## CrW2N3 (Cmcm, no. 63)
DFT (r2SCAN) results
formation energy: -0.47 eV/atom

## α-nickel molybdate
hybrid DFT (HSE06) results
computed smallest direct gap: 4.09 eV
computed band gap including spin-orbit coupling: 4.05 eV
experimental value: smallest direct gap 2.99 eV (single crystal, 295 K, optical absorption), optical gap 2.81 eV (powder, UV-Vis diffuse reflectance)

## copper tantalum nitride (I-42d, no. 122)
HSE06+D3 results
net spin moment: 0.00 μB per atom

## BiTa3Nb15Sb10HTe31 (Cm, no. 8), nonmagnetic calculation
r2SCAN+rVV10 results
ρ: 8.41 g/cm^3
crystal binding energy relative to isolated atoms: 4.32 eV/atom

## Th4Si3Bi(01-18) slab (R-3m, no. 166)
DFT (r2SCAN) results
remark: on (01−18), with the saddle 0.13 eV below the gas
r2SCAN activation energy for NH3 dissociation from the gas phase: 0.00 eV

## CoRu3 (P-6m2, no. 187)
DFT (r2SCAN) results
degree of elongation of the equilibrium particle shape: 1
equilibrium morphology flatness: 1.07
percentage area of the main crystallographic form in the equilibrium habit: 33 %
Wulff-averaged surface energy: 2.75 J m-2
formation energy E_f of 5 nm NPs: 0.388 eV/atom
equilibrium crystal shape (ECS) sphericity Ψ: 0.95

## Mg3Ga2SnO8 (P2/m, no. 10)
hybrid DFT (HSE06) results
formation energy: -2.27 eV/atom

## Li5Ba6Cu5MgGe4Si2S24 (P1, no. 1), P dopant on a S site
DFT (r2SCAN) results
width of the acceptor-related luminescence band at room temperature: 0.26 eV

## rock salt cadmium sulfide (Fm-3m, no. 225)
r2SCAN+rVV10 results
volume: 20.0 Å3/atom
experimental value: CdS (F-43m): volume 24.81 Å³/atom (diffraction)

## K16Mg15AlTe16SCl15 (P1)
hybrid DFT (HSE06) results
computed band gap: 3.59 eV

## TlTaF8 (P-1, no. 2)
r2SCAN+rVV10 results
volume: 17.0 Å3/atom

## tetragonal trisodium phosphate
DFT (r2SCAN) results
shear modulus μ: 29 GPa
tensile modulus: 75 GPa

## NiZr7Te14 (P3, no. 143)
DFT (r2SCAN) results
shear modulus μ: 15 GPa
tensile modulus: 37 GPa

## Pd2Sc23Ga7O48 (P1, no. 1)
hybrid DFT (HSE06) results
net spin moment: 0.03 μB per atom

## KSbO3 (R-3)
DFT (r2SCAN) results
bulk modulus K: 77 GPa

## NiRuTe4 (P21/c, no. 14)
r2SCAN+rVV10 results
maximum atomic magnetic moment μ_max: 0.97 μ_B
magnetic polarization J: 0.00 T
magnitude of the spin polarisation P at the Fermi energy: 0.00 %
energy of the lowest non-ferromagnetic order relative to the ferromagnetic state: -60 meV per magnetic atom

## Li31Cu(CN2)16 (I-42m, no. 121)
DFT (r2SCAN) results
shear modulus μ: 16 GPa
tensile modulus: 43 GPa

## Ba4Mo3O10 (I4/mmm, no. 139)
r2SCAN+U results
shear modulus μ: 58 GPa
tensile modulus: 152 GPa

## BaCaZr2O6 (Pmn21, no. 31)
DFT (r2SCAN) results
net spin moment: 0.00 μB per atom

## Ti6Ga2C3Bi2 (P-3m1, no. 164)
r2SCAN+rVV10 results
ρ: 7.10 g/cm^3
E_compound − E_competing phases: 24 meV per atom
crystal binding energy relative to isolated atoms: 5.64 eV/atom
density of states at the Fermi level: 0.40 per eV per atom

## WC-type vanadium nitride
DFT-LDA results
bulk modulus K: 386 GPa
experimental value: VN (B1, Fm-3m): bulk modulus 268 GPa (film on MgO substrate)

## TaVO5 (Pnma, no. 62), start: r²SCAN
GW (G₀W₀@r2SCAN) results
computed band gap: 4.27 eV

## LaSb3O9 (P21/m, no. 11)
DFT (r2SCAN) results
formation energy: -1.97 eV/atom

## In5As3Te2 (P3m1, no. 156)
r2SCAN+rVV10 results
volume: 30.8 Å3/atom